Simulation summary

PBEsol0 predicts that Pb5S3Se2 (R-3m) has a volume of 26.7 Å³ per atom.

HSE predicts that Hf4IrAu (P4/mmm) has a volume of 19.7 Å³ per atom.

r²SCAN predicts that TaVWRu (P4mm) (-1.5% uniaxial strain along [110]) has a volume of 15.1 Å³ per atom.

HSE gives Mg2NiO3 (Immm) a volume of 9.2 Å³ per atom.

LDA predicts that CoAlSi (P21/m) (at 3 GPa) has a volume of 12.7 Å³ per atom.

GFN1-xTB (tight binding) predicts that zinc-blende InP (F-43m) (-0.75% biaxial strain in the (110) plane) has a volume of 26.4 Å³ per atom. In the lab, unstrained InP (F-43m) shows a volume of 25.27 Å³/atom (diffraction).

r²SCAN gives In2Al2As3Bi (Pmm2) a volume of 27.7 Å³ per atom.

SevenNet-0 (machine-learned potential) predicts that CdHgZn2S4 (Cm) (at 6 GPa) has a volume of 21.4 Å³ per atom.

r2SCAN+D3(BJ) gives Sc3Br2ClI6 (Cm) a volume of 42.5 Å³ per atom.

BLYP gives Mg4S5O3 (R3) a volume of 15.8 Å³ per atom.

r²SCAN gives Li8Po3Te (Pm-3m) a volume of 24.6 Å³ per atom.

HSE gives Ag2Bi2SeTe3 (C2/m) a volume of 28.8 Å³ per atom.